{"compound": "HgMn4Te4", "space_group": "P4/nmm", "method": "r2SCAN+rVV10", "cell volume per atom [Å3/atom]": 29}
{"compound": "manganese(III) oxide", "space_group": "C2/c", "method": "r2SCAN+U", "cell volume per atom [Å3/atom]": 10, "expt.": "Mn2O3 (Ia-3): volume = 10.45 Å³/atom (diffraction)"}
{"compound": "PtWSe3", "space_group": "P312", "method": "r2SCAN+rVV10", "cell volume per atom [Å3/atom]": 21}
{"compound": "CaCoCrWSe6", "space_group": "P-1", "method": "r2SCAN meta-GGA", "cell volume per atom [Å3/atom]": 22}
{"compound": "Cu4PdAl5O10", "space_group": "R-3m", "method": "r2SCAN meta-GGA", "cell volume per atom [Å3/atom]": 10}
{"compound": "Cu5FeIn6O13", "space_group": "P-6m2", "method": "r2SCAN+U", "cell volume per atom [Å3/atom]": 13}
{"compound": "Fe5Al6", "space_group": "Immm", "method": "r2SCAN meta-GGA", "cell volume per atom [Å3/atom]": 13}
{"compound": "NiCu6Sn", "space_group": "P2_1/m", "method": "r2SCAN meta-GGA", "cell volume per atom [Å3/atom]": 13}
{"compound": "ScOsO4", "space_group": "P2/c", "method": "r2SCAN meta-GGA", "cell volume per atom [Å3/atom]": 11}
{"compound": "NaCl-type lanthanum antimonide", "method": "r2SCAN meta-GGA", "cell volume per atom [Å3/atom]": 35, "expt.": "volume = 34.17 Å³/atom (diffraction)"}
{"compound": "Pb5O4", "space_group": "Pmmn", "method": "r2SCAN+rVV10", "cell volume per atom [Å3/atom]": 21}
{"compound": "Ga4O3", "space_group": "Pbca", "method": "r2SCAN meta-GGA", "cell volume per atom [Å3/atom]": 15}
{"compound": "ScAlO3", "space_group": "P63cm", "method": "r2SCAN+U", "cell volume per atom [Å3/atom]": 10, "expt.": "ScAlO3 (Pnma): volume = 9.30 Å³/atom (283 K, diffraction)"}
{"compound": "Cr2WSe5", "space_group": "C2/m", "method": "r2SCAN+rVV10", "cell volume per atom [Å3/atom]": 21}
{"compound": "TiTa2Nb2S8", "space_group": "P-6m2", "method": "r2SCAN meta-GGA", "cell volume per atom [Å3/atom]": 18}
{"compound": "RbPaS3", "space_group": "Cmcm", "method": "HSEsol", "cell volume per atom [Å3/atom]": 28}
{"compound": "ScCoBi7", "space_group": "P6_3/mmc", "method": "r2SCAN+rVV10", "cell volume per atom [Å3/atom]": 30}
{"compound": "CuBe2O3", "space_group": "P4_2/mmc", "method": "r2SCAN+U", "cell volume per atom [Å3/atom]": 8}
{"compound": "alpha-tin selenide", "method": "r2SCAN+rVV10", "cell volume per atom [Å3/atom]": 27, "expt.": "SnSe (Fm-3m): volume = 27.27 Å³/atom (diffraction)"}
{"compound": "Cr5Ge", "space_group": "P-3m1", "method": "r2SCAN meta-GGA", "cell volume per atom [Å3/atom]": 13}
{"compound": "wolframite-type MnMoO4", "space_group": "P2/c", "method": "r2SCAN meta-GGA", "cell volume per atom [Å3/atom]": 11, "expt.": "MnMoO4 (C2/m): volume = 14.23 Å³/atom (diffraction)"}
{"compound": "Ba3La2Sb4", "space_group": "P2_1/c", "method": "r2SCAN meta-GGA", "cell volume per atom [Å3/atom]": 38}
{"compound": "PdCu2Sb2", "space_group": "C2/m", "method": "r2SCAN+rVV10", "cell volume per atom [Å3/atom]": 19}
{"compound": "Li6BeV3O3H6F23", "space_group": "R3", "method": "HSE06 hybrid DFT", "cell volume per atom [Å3/atom]": 21}